First-principles data

Q: What does LDA give for the (010) facet of Na5LiC6 [Imm2] (18.2 Å film) (remark: doubtful: it includes the strain energy of another functional's geometry)?
A: The surface energy is 0.46 J m⁻².

Q: What does PBE give for the (10-10) surface of Ce2ZrO6 [P-3m1] (13.2 Å film)?
A: The electron affinity is 3.62 eV.

Task: estimate the r2SCAN result for a Mo-on-Nb substitution (MoNb) in ordered Ta0.5Nb0.5C [C2/m] (25% Mo).
Answer: density of states N(E) averaged over approximately EF ± 0.4 eV 0.287 states/eV per atom

Q: What does PBE give for Sr2HfTiO6 [I4/m] (remark: doubtful: it includes the strain energy of another functional's geometry)?
A: The formation energy per atom is -3.28 eV/atom.

Q: What does optB88-vdW give for ThMnSe3 [Cmcm] (remark: not the ground state; doubtful: it includes the strain energy of another functional's geometry)?
A: The formation energy per atom is -1.23 eV/atom.

Task: estimate the r2SCAN result for the (010) facet of HfNbO4 [Pmmn] (3.6 Å film).
Answer: density of states N(E) averaged over approximately EF ± 0.2 eV 0.186 states/eV per atom

Task: estimate the PET-OMat-S (machine-learned potential) result for MnCo3 [P4/mmm].
Answer: lowest q = 0 optical phonon frequency ν_opt (minus sign if imaginary) 190.2 cm-1

Task: estimate the MACE-MPA-0+D3(BJ) (machine-learned potential) result for Zn2ScInAl2O8 [C2/m].
Answer: Hill-averaged shear modulus GH 76.31 GPa, Young's modulus (Voigt–Reuss–Hill average) 199.5 GPa, highest zone-center phonon frequency of the computed cell 653.6 cm-1, mixing energy relative to ZnScAlO4 and ZnInAlO4 in the Imma structure 9.276 meV/atom, polycrystalline Poisson's ratio ν (Hill average) 0.307 and polycrystalline P-wave velocity 7.362 km s⁻¹

Task: estimate the PET-OMAD-S (machine-learned potential) result for Au3Ga3Sb2 [Pmm2].
Answer: volume 22.1 A^3/atom

Task: estimate the PBEsol result for IrCoSi2 [P21].
Answer: cell parameter a 4.568 Å, lattice parameter b 4.599 Å, lattice constant c 4.584 Å, density 10.60 g/cc, mean nearest-neighbor separation 2.362 Å and conventional-cell β 90.09 °

Q: What does r²SCAN+rVV10 give for a Pt-on-Ni substitution (PtNi) in PdNiGeSi [P21] (1 in 8) (remark: doubtful: it includes the strain energy of another functional's geometry)?
A: The ΔE_sub is -0.21 eV.

Q: What does PBE give for a C-on-N substitution (CN) (site 3 of 5) in B6N5P [Cm] (1 in 15)?
A: The calculated occupied-unoccupied gap is 0.000 eV.

Task: estimate the HSE06+D3(BJ) result for In3NP2 [P3m1].
Answer: calculated VBM–CBM gap 0.00 eV

Q: What does LDA give for 4H-SnS2?
A: The volume is 21.6 A^3/atom.

Q: What does revPBE give for the (001) surface of RuIr [Pmmn] (19.0 Å film) (remark: doubtful: it includes the strain energy of another functional's geometry)?
A: The surface energy is 3.30 J m⁻².

Task: estimate the r2SCAN result for the (001) surface of β-FeB [Pnma] (7.9 Å film).
Answer: total magnetic moment per atom 1.04 μB/atom

Task: estimate the r2SCAN result for the neutral Ti vacancy (VTi) (site 1 of 2) in CuFeTi2O6 [R3] (40-atom cell) (remark: doubtful).
Answer: net spin magnetisation per cell 24 μ_B

Task: estimate the PBE result for InP [P63/mmc].
Answer: volume 21.6 A^3/atom
Measurements on InP (F-43m) find a volume of 25.03 Å³/atom (diffraction).

Task: estimate the PBE result for the neutral Ru self-interstitial (Ru_{i}) in BaSrRu2O6 [Amm2] (30-atom cell, from the pure elements) (remark: doubtful: it includes the strain energy of another functional's geometry).
Answer: formation energy 3.63 eV

Task: estimate the PBEsol result for a film, in (001) orientation, of SrSi2 (about 8 Å thick, with Ga for the outermost Si).
Answer: mean nearest-neighbor separation 2.663 Å, vertical height h between the lowest and highest atoms 6.520 Å and nearest-neighbor distance between a substituted site and the rest of the film 2.411 Å

Task: estimate the LDA result for rutile VO2 [P42/mnm].
Answer: total magnetic moment per atom 0.28 μB/atom

Q: What does PBE give for FePtNi [Cm]?
A: The density of states N(E) averaged over approximately EF ± 0.4 eV is 0.980 states/eV per atom, the spin polarization near EF is -50.67 % and the maximum spin magnetic moment on a single atom is 2.933 μ_B.

Q: What does revPBE give for neutral antisite Ti on the Mn sublattice (TiMn) in MnNiTi2O6 [R3] (40-atom cell)?
A: The net spin magnetisation per cell is 9 μ_B and the maximum spin magnetic moment on a single atom is 4.340 μ_B.

Task: estimate the PBE result for NaSb [P21/c].
Answer: cell parameter a 6.791 Å, lattice parameter b 6.409 Å, lattice constant c 12.54 Å, density 3.958 g/cc, mean nearest-neighbor separation 3.074 Å and conventional-cell β 117.1 °
Measurements on it find a = 6.8, b = 6.34, c = 12.48 Å (experimental cell quoted from Crystal Structures 1, on the paper's own axes) and a density of 4.03 g/cm³ (monoclinic, calculated from crystal structure).

Q: What does r2SCAN give for NbReSi [P-62m]?
A: The density of states N(E) averaged over approximately EF ± 0.4 eV is 0.542 states/eV per atom.

Q: What does optB88-vdW give for Ba2ZrTiO6 [P4/mmm] (remark: doubtful: it includes the strain energy of another functional's geometry)?
A: The formation energy per atom is -3.62 eV/atom.

Task: estimate the GFN1-xTB (tight binding) result for In4As2PSb [P-42m].
Answer: volume 29.2 A^3/atom

Q: What does PET-MAD-S 1.6 (machine-learned potential) give for NbTe4 [P4/mcc]?
A: The highest zone-center phonon frequency of the computed cell is 204.0 cm-1.

Task: estimate the r2SCAN result for a P-on-S substitution (PS) in ordered NiSe0.5S0.5 [P3m1] (1 in 9) (remark: doubtful: it includes the strain energy of another functional's geometry).
Answer: ΔE_sub -0.02 eV

Q: What does PBEsol give for the (010) facet of ordered Sn0.5Si0.5O2 [Cmmm] (12.9 Å film)?
A: The IP is 7.32 eV.

Task: estimate the PBE+D3(BJ) result for a freestanding sheet of LiSbSe2.
Answer: calculated occupied-unoccupied gap 0.157 eV

Q: What does PET-OMat-S (machine-learned potential) give for neutral antisite Si on the vanadium sublattice (Si_{V}) in VTi3Si4 [Pmmm] (32-atom cell, from the pure elements)?
A: The formation energy is 0.97 eV.